At the HSE06 level, Cu5Ag (Pmmm) shows a calculated band gap of 0.00 eV.
At the r2SCAN level, A15 Fe (Pm-3n) (-1.2% biaxial strain in the (001) plane) shows a net moment of 2.66 μB per atom. In experiments on unstrained Fe (α, bcc), the saturation moment per atom is 2.2 μB (low temperature).
According to optPBE-vdW, tetradymite-type Sb2SeTe2 (R-3m) (+6.75% shear strain between [1-100] and [0001]) (remark: without LO-TO splitting) has a top optical phonon of 173 cm⁻¹. When unstrained Sb2SeTe2 (rhombohedral tetradymite-type, R-3m) is measured, the highest zone-centre phonon is 168 cm⁻¹ (300 K, polarised micro-Raman).
According to HSE06, ordered GeS1.75Te0.25 (R3m) has a bulk modulus of 55 GPa.
According to HSE06, In2Al2PAsSb2 (Cm) has a calculated band gap of 0.41 eV.
At the MACE-MPA-0 (machine-learned potential) level, MoAs2 (molybdenum diarsenide) (C2/m) (uniaxially strained by +4.5% along [001], zero transverse strain) (remark: without LO-TO splitting) shows a top optical phonon of 235 cm⁻¹.
According to PET-OMat-S (machine-learned potential), ordered Sc0.5Al0.5N (P3m1) has a volume of 12.6 Å³ per atom.
According to PBEsol, Cd4BeSe3Te2 (Imm2) has a volume of 27.9 Å³ per atom.